PET-MAD-S 1.6 (machine-learned potential) predicts that CuPt-ordered In2SbAs has a volume per atom of 32 Å³ per atom. DFT (LDA) gives PbSn2Si (No. 25) a volume per atom of 30 Å³ per atom. DFT (r2SCAN) gives Ti4ZrHfN6 (No. 12) a volume per atom of 10 Å³ per atom. SevenNet-l3i5 (machine-learned potential) predicts that In3PAs2 (No. 119) has a volume per atom of 29 Å³ per atom. PET-OMAD-S (machine-learned potential) gives rock-salt LiCl (Fm-3m) (-2% biaxial strain in the (110) plane) a volume per atom of 16 Å³ per atom. Experimentally, unstrained LiCl (Fm-3m) has a volume of 17.00 Å³/atom (diffraction). DFT-PBE gives NiAs-type MoN (P63/mmc) a volume per atom of 10 Å³ per atom. Measurements on MoN (P63mc) find a volume of 10.01 Å³/atom (diffraction). rev-vdW-DF2 predicts that H2TeO3 (P1) has a volume per atom of 11 Å³ per atom. PET-OMAD-S (machine-learned potential) gives ZrTaCN (P3m1) (-1.5% biaxial strain in the (0001) plane) a volume per atom of 11 Å³ per atom. PET-MAD-S 1.6 (machine-learned potential) predicts that Sn3TiS8 (No. 166) has a volume per atom of 23 Å³ per atom. rigid-ion Morse (force field) gives Ba2TiSnO6 (P4/mmm) a volume per atom of 13 Å³ per atom. DFT-PBEsol predicts that monoclinic sodium hydroxide has a volume per atom of 10 Å³ per atom. Measurements on it find a volume of 10.98 Å³/atom (diffraction). DFT-PBEsol gives Bi2Ag3Rb3 (No. 187) a volume per atom of 34 Å³ per atom. DFT-PBE gives Pb2Pd (No. 140) a volume per atom of 25 Å³ per atom. In the lab, Pb2Pd (I4/mcm) shows a volume of 22.95 Å³/atom (diffraction). DFT-PBE predicts that SnAlZn3Pt3 (No. 38) has a volume per atom of 16 Å³ per atom. DFT (LDA) predicts that CdPbSe2 (No. 156) has a volume per atom of 32 Å³ per atom. PET-MAD-S 1.6 (machine-learned potential) gives ZnS (zinc sulfide) (No. 186) (P = 12 GPa, initial space group P63mc) a volume per atom of 17 Å³ per atom. Experimentally, ZnS (4-layer polytype, P63mc) at ambient pressure has a volume of 19.81 Å³/atom (diffraction). DFT-PBEsol gives D022 titanium trialuminide a volume per atom of 16 Å³ per atom. DFT (LDA) predicts that Ti2NiAl5 (P2) (at 4 GPa) has a volume per atom of 14 Å³ per atom. GFN1-xTB (tight binding) predicts that Si7Ge (P-43m) has a volume per atom of 22 Å³ per atom. DFT (LDA) gives Heusler FeCo2In (Fm-3m) (at 9 GPa) a volume per atom of 12 Å³ per atom. In the lab, FeCo2In (Fm-3m) at ambient pressure shows a volume of 11.67 Å³/atom (diffraction). DFT (LDA) gives SnZrSe4 (No. 12) (uniaxial strain ∥ [001]: +1%) a volume per atom of 24 Å³ per atom. MACE-MPA-0 (machine-learned potential) gives delta′-niobium nitride (uniaxial strain ∥ [1-100]: -0.8%) a volume per atom of 11 Å³ per atom. Experimentally, unstrained NbN (P63/mmc) has a volume of 10.55 Å³/atom (diffraction). SevenNet-0 (machine-learned potential) predicts that AuGaSn2O6 (R3) has a volume per atom of 13 Å³ per atom. DFT-PBEsol predicts that MoZrN2 (No. 123) has a volume per atom of 11 Å³ per atom.